DFT results

Formula	Symmetry	System	Functional	Remark	Result	expt.
AlNiRh2	Fm-3m	-	r2SCAN+SOC	-	near-Fermi-level density of states (DOS, window half-width ≈ 0.2 eV) 0.792 states/eV per atom; maximum local spin moment 1.061 Bohr magnetons; max. abs. orbital moment on a single atom 0.076 Bohr magnetons	-
Zn2HfSc	P4/mmm	(1 1 0)-oriented surface, 4.6 Å thick	r²SCAN	-	surface energy γ 1.69 J/m2	-
CuRh3	C2/m	-	LDA	-	near-Fermi-level density of states (DOS, window half-width ≈ 0.4 eV) 1.470 states/eV per atom	-
Ge7Sb	R3m	-	LDA	-	maximum phonon frequency at Γ (simulation cell) 174.2 cm-1	-
hexagonal perovskite Nb4Ba5O15	-	Ni_Nb defect (3-fold site), 1 of 4 replaced	PBEsol	-	net spin magnetic moment per cell 1 Bohr magnetons; maximum local spin moment 0.290 Bohr magnetons	-
BeGePAs	I2_12_12_1	Bi_P defect, 1 of 16 replaced	HISS	-	computed max. energy gap near EF 1.568 eV; computed electronic gap between occupied and empty levels 1.568 eV	-
Ni4MoTa5Ru6	Fmm2	-	r2SCAN+rVV10	doubtful: it includes the strain energy of another functional's geometry	E_f -0.03 eV atom⁻¹	-
InWBa2O6	Fm-3m	neutral W_i defect, pure-element reservoirs, 30-atom supercell	PBEsol	-	defect formation enthalpy ΔHf 7.88 eV	-
orthorhombic IrSrO3	-	(1 0 0)-oriented surface, 8.4 Å thick	HSE06	doubtful: the cells may differ in a second way, such as a distortion that only some of them made, so their differences needn't come from the stated change	work function Φ 4.92 eV	IrSrO3 (orthorhombic perovskite, Pnma): work function = 5.3 eV (film, XPS secondary electron cut-off)
Pt5S3Se5Te2	P3m1	Bi_Se defect (site 5 of 5), doped with 20% bismuth	optPBE-vdW	-	near-Fermi-level density of states (DOS, window half-width ≈ 0.4 eV) 0.332 states/eV per atom	-
ZrTi5C6	C2/m	(010) surface, 13.9 Å film	r²SCAN	-	average nearest-neighbour interatomic distance 2.127 Å; slab thickness d between the centres of the outermost atoms 12.49 Å; closest atom–atom distance 2.043 Å	-
AuPd2Ca3	P4/mmm	(1 1 0)-oriented surface, 7.4 Å thick	r2SCAN+SOC	doubtful: it includes the strain energy of another functional's geometry	surface energy γ 0.77 J/m2	-